DFT results

Task: estimate the r²SCAN result for PbHgZnTe3 [I4mm].
Answer: lattice constant a 4.383 angstrom, cell length c 18.20 angstrom, density ρ 8.135 g cm⁻³, average nearest-neighbour interatomic distance 2.921 angstrom, minimum first-shell coordination distance d_min of Te 2.774 angstrom and maximum first-shell bond length around tellurium 3.259 angstrom

Q: What does r²SCAN give for B19 PtV (P = 5 GPa)?
A: The lattice constant a is 4.355 angstrom, the lattice parameter b is 2.668 angstrom, the cell length c is 4.748 angstrom, the density ρ is 14.81 g cm⁻³, the average nearest-neighbour interatomic distance is 2.651 angstrom and the minimum first-shell coordination distance d_min of V is 2.651 angstrom.
Experiment gives PtV (Pmma) a = 4.42 Å (on the paper's own axes).

Q: What does PBEsol give for KYbSe2 (potassium ytterbium diselenide) [P6_3/mmc, hexagonal]?
A: The lattice constant a is 4.074 angstrom, the cell length c is 15.15 angstrom, the density ρ is 5.643 g cm⁻³ and the average nearest-neighbour interatomic distance is 2.922 angstrom.

Q: What does r²SCAN give for HfRh5 [Cmmm, orthorhombic] (P = 8 GPa)?
A: The lattice constant a is 3.828 angstrom, the lattice parameter b is 11.62 angstrom, the cell length c is 3.831 angstrom, the density ρ is 13.50 g cm⁻³, the average nearest-neighbour interatomic distance is 2.681 angstrom and the minimum first-shell coordination distance d_min of Hf is 2.708 angstrom.

Q: What does r²SCAN give for Al3Pt5 [Cmmm, orthorhombic]?
A: The lattice constant a is 7.400 angstrom, the lattice parameter b is 7.953 angstrom, the cell length c is 3.956 angstrom, the density ρ is 15.07 g cm⁻³ and the average nearest-neighbour interatomic distance is 2.603 angstrom.
Measurements on Al3Pt5 (Pbam) find a density of 15.342 g/cm³ (X-ray).

Task: estimate the PBEsol result for Mn2RuC6N6 [P-31m].
Answer: lattice constant a 5.896 angstrom, cell length c 6.785 angstrom, density ρ 2.983 g cm⁻³ and average nearest-neighbour interatomic distance 1.374 angstrom

Q: What does r²SCAN give for Al2Ni3PdTi2 [P3m1, trigonal] (+2% [1-100] uniaxial strain)?
A: The lattice constant a is 4.094 angstrom, the cell length c is 7.748 angstrom, the density ρ is 6.468 g cm⁻³, the average nearest-neighbour interatomic distance is 2.439 angstrom, the minimum first-shell coordination distance d_min of Pd is 2.496 angstrom and the maximum first-shell bond length around palladium is 2.779 angstrom.

Q: What does HSE06 give for AlFeGa [I4mm, tetragonal] (P = 6 GPa)?
A: The lattice constant a is 2.969 angstrom, the cell length c is 8.198 angstrom, the density ρ is 7.009 g cm⁻³, the average nearest-neighbour interatomic distance is 2.450 angstrom, the minimum first-shell coordination distance d_min of Ga is 2.474 angstrom and the maximum first-shell bond length around gallium is 2.969 angstrom.

Q: What does PBEsol give for ErGa4Ti2 [I4/mmm, tetragonal] (biaxial ε_∥ = +0.5%, (001) plane)?
A: The lattice constant a is 6.730 angstrom, the density ρ is 7.470 g cm⁻³ and the average nearest-neighbour interatomic distance is 2.689 angstrom.
Measurements on unstrained ErGa4Ti2 (YbMo2Al4 type, I4/mmm) find a = 6.706, c = 5.47 Å (powder diffraction) and a density of 7.32 g/cm³ (X-ray density, powder diffraction).

Q: What does PBEsol give for Ru2CoPt4Cu [P4/mmm] (-1% biaxial strain in the (001) plane)?
A: The lattice constant a is 3.751 angstrom, the cell length c is 7.722 angstrom, the density ρ is 16.89 g cm⁻³, the average nearest-neighbour interatomic distance is 2.652 angstrom, the minimum first-shell coordination distance d_min of Co is 2.652 angstrom and the maximum first-shell bond length around cobalt is 2.676 angstrom.

Task: estimate the r²SCAN result for As5In7Sb2 [R3m, rhombohedral].
Answer: lattice constant a 4.413 angstrom, cell length c 75.71 angstrom, density ρ 5.549 g cm⁻³ and average nearest-neighbour interatomic distance 2.676 angstrom

Q: What does PBEsol give for AlGd3O [P-4m2, tetragonal]?
A: The lattice constant a is 4.726 angstrom, the cell length c is 4.728 angstrom, the density ρ is 8.094 g cm⁻³, the average nearest-neighbour interatomic distance is 2.558 angstrom, the minimum first-shell coordination distance d_min of Al is 3.338 angstrom and the maximum first-shell bond length around aluminum is 3.348 angstrom.

Q: What does r²SCAN give for Cu6TaTi2 [P6/mmm, hexagonal] (P = 4.5 GPa)?
A: The lattice constant a is 7.262 angstrom, the cell length c is 2.537 angstrom, the density ρ is 9.430 g cm⁻³, the average nearest-neighbour interatomic distance is 2.443 angstrom, the minimum first-shell coordination distance d_min of Cu is 2.396 angstrom and the maximum first-shell bond length around copper is 2.744 angstrom.

Q: What does r²SCAN give for Au2SnSb [P4/mmm]?
A: The lattice constant a is 4.028 angstrom, the cell length c is 5.701 angstrom, the density ρ is 11.39 g cm⁻³, the average nearest-neighbour interatomic distance is 2.848 angstrom, the minimum first-shell coordination distance d_min of Sn is 2.848 angstrom and the maximum first-shell bond length around tin is 2.851 angstrom.

Task: estimate the r²SCAN result for TaV2Si6 [C222] (+1.5% biaxial strain in the (001) plane).
Answer: lattice constant a 4.725 angstrom, lattice parameter b 8.107 angstrom, cell length c 6.371 angstrom, density ρ 6.143 g cm⁻³, average nearest-neighbour interatomic distance 2.491 angstrom and minimum first-shell coordination distance d_min of Ta 2.591 angstrom

Task: estimate the HSE06+D3 result for PS3F [Pc].
Answer: lattice constant a 5.970 angstrom, lattice parameter b 6.515 angstrom, cell length c 7.106 angstrom, density ρ 2.023 g cm⁻³, average nearest-neighbour interatomic distance 1.816 angstrom and conventional unit cell angle β 119.8 deg

Q: What does HSE06 give for ordered Mg0.4Zn0.6Se0.8Te0.2 [Imm2, orthorhombic]?
A: The lattice constant a is 4.148 angstrom, the lattice parameter b is 4.167 angstrom, the cell length c is 29.53 angstrom, the density ρ is 4.478 g cm⁻³ and the average nearest-neighbour interatomic distance is 2.527 angstrom.

Q: What does r²SCAN give for Cr2FeO8Sr [P-3m1, trigonal] (+2% [11-20] uniaxial strain)?
A: The lattice constant a is 5.381 angstrom, the cell length c is 6.737 angstrom, the density ρ is 3.633 g cm⁻³, the average nearest-neighbour interatomic distance is 1.754 angstrom, the minimum first-shell coordination distance d_min of O is 1.621 angstrom and the maximum first-shell bond length around oxygen is 1.669 angstrom.

Q: What does r²SCAN give for CsCoCl3 (cesium cobalt trichloride) [P6_3/mmc, hexagonal] (biaxial ε_∥ = +1.5%, (0001) plane)?
A: The lattice constant a is 7.358 angstrom, the cell length c is 5.957 angstrom, the density ρ is 3.546 g cm⁻³, the average nearest-neighbour interatomic distance is 2.688 angstrom, the minimum first-shell coordination distance d_min of Co is 2.439 angstrom and the maximum first-shell bond length around cobalt is 2.439 angstrom.
In the lab, unstrained CsCoCl3 (hexagonal, CsNiCl3 type, P63/mmc) shows a = 7.19, c = 6.03 Å.

Task: estimate the HSE06 result for wurtzite-derived beta-copper gallium oxide.
Answer: lattice constant a 5.425 angstrom, lattice parameter b 6.578 angstrom, cell length c 5.370 angstrom, density ρ 5.729 g cm⁻³, average nearest-neighbour interatomic distance 1.892 angstrom and minimum first-shell coordination distance d_min of Cu 2.029 angstrom
Experiment gives it a = 5.46, b = 6.61, c = 5.274 Å (293 K, diffraction, on the paper's own axes). Experiment gives CuGaO2 (R-3m) a density of 6.034 g/cm³ (X-ray).

Task: estimate the HSE06 result for ordered KSbS0.5Se1.5 [P1, triclinic] (P = 8 GPa).
Answer: lattice constant a 5.847 angstrom, lattice parameter b 6.037 angstrom, cell length c 6.996 angstrom, density ρ 5.137 g cm⁻³, average nearest-neighbour interatomic distance 2.625 angstrom and minimum first-shell coordination distance d_min of Sb 2.397 angstrom

Task: estimate the r²SCAN result for Ni2CuAl4 [R3m].
Answer: lattice constant a 2.747 angstrom, cell length c 42.52 angstrom, density ρ 5.177 g cm⁻³ and average nearest-neighbour interatomic distance 2.464 angstrom

Task: estimate the r²SCAN result for alpha-CdO4U (biaxial ε_∥ = +3%, (0001) plane).
Answer: lattice constant a 3.967 angstrom, cell length c 16.97 angstrom, density ρ 8.928 g cm⁻³, average nearest-neighbour interatomic distance 2.142 angstrom, minimum first-shell coordination distance d_min of U 1.947 angstrom and maximum first-shell bond length around uranium 2.342 angstrom
Experimentally, unstrained CdO4U (α, R-3m) has a = 3.864, c = 17.46 Å (powder diffraction).

Task: estimate the r²SCAN result for AgHg2InS2Se2 [P1, triclinic].
Answer: lattice constant a 7.294 angstrom, lattice parameter b 7.320 angstrom, cell length c 8.540 angstrom, density ρ 6.498 g cm⁻³ and average nearest-neighbour interatomic distance 2.546 angstrom

Task: estimate the HSE06 result for Br3I3K2S [Fmm2, orthorhombic] (biaxial ε_∥ = +2.4%, (001) plane).
Answer: lattice constant a 10.98 angstrom, lattice parameter b 11.25 angstrom, cell length c 10.67 angstrom, density ρ 3.681 g cm⁻³, average nearest-neighbour interatomic distance 2.853 angstrom and minimum first-shell coordination distance d_min of I 2.649 angstrom

Task: estimate the PBEsol result for wurtzite magnesium selenide [P6_3mc, hexagonal] (-2.25% [1-100] uniaxial strain).
Answer: lattice constant a 4.160 angstrom, cell length c 6.820 angstrom, density ρ 3.301 g cm⁻³, average nearest-neighbour interatomic distance 2.557 angstrom, minimum first-shell coordination distance d_min of Se 2.557 angstrom and maximum first-shell bond length around selenium 2.574 angstrom
Measurements on unstrained MgSe (hexagonal, P63mc) find a = 4.145, c = 6.723 Å. Measurements on unstrained MgSe (rock salt, Fm-3m) find a density of 4.21 g/cm³.

Q: What does HSE06 give for Cd4HgSe5TeZn [Cm, monoclinic] (-1.5% [001] uniaxial strain)?
A: The lattice constant a is 16.19 angstrom, the lattice parameter b is 4.358 angstrom, the cell length c is 10.20 angstrom, the density ρ is 5.923 g cm⁻³, the average nearest-neighbour interatomic distance is 2.615 angstrom and the minimum first-shell coordination distance d_min of Hg is 2.660 angstrom.

Q: What does r²SCAN give for alpha-iron(III) oxide?
A: The lattice constant a is 5.092 angstrom, the cell length c is 13.77 angstrom, the density ρ is 5.144 g cm⁻³, the average nearest-neighbour interatomic distance is 1.966 angstrom, the minimum first-shell coordination distance d_min of Fe is 1.966 angstrom and the maximum first-shell bond length around iron is 2.124 angstrom.
In experiments on it, a = 5.038 Å (hematite, powder, natural sample, XRD Rietveld refinement) and the density is 5.2 g/cm³ (hematite, 293 K).

Task: estimate the r²SCAN result for Au2InPd7Sn2 [Cm].
Answer: lattice constant a 6.020 angstrom, lattice parameter b 9.141 angstrom, cell length c 7.456 angstrom, density ρ 12.32 g cm⁻³, average nearest-neighbour interatomic distance 2.758 angstrom and conventional unit cell angle β 101.6 deg

Task: estimate the r²SCAN+rVV10 result for SSc2Te2 [R-3m, rhombohedral].
Answer: lattice constant a 3.927 angstrom, cell length c 29.40 angstrom, density ρ 4.787 g cm⁻³ and average nearest-neighbour interatomic distance 2.786 angstrom

Q: What does r²SCAN give for Al5NiRu4 [C2/m, monoclinic] (+3% [010] uniaxial strain)?
A: The lattice constant a is 12.48 angstrom, the lattice parameter b is 4.314 angstrom, the cell length c is 5.089 angstrom, the density ρ is 7.533 g cm⁻³, the average nearest-neighbour interatomic distance is 2.523 angstrom and the minimum first-shell coordination distance d_min of Al is 2.512 angstrom.

Q: What does r²SCAN give for Sn2Cd2Se3Te [C2/m] (at 1.5 GPa)?
A: The lattice constant a is 13.78 angstrom, the lattice parameter b is 4.212 angstrom, the cell length c is 7.209 angstrom, the density ρ is 6.672 g cm⁻³, the average nearest-neighbour interatomic distance is 2.862 angstrom and the minimum first-shell coordination distance d_min of Te is 3.006 angstrom.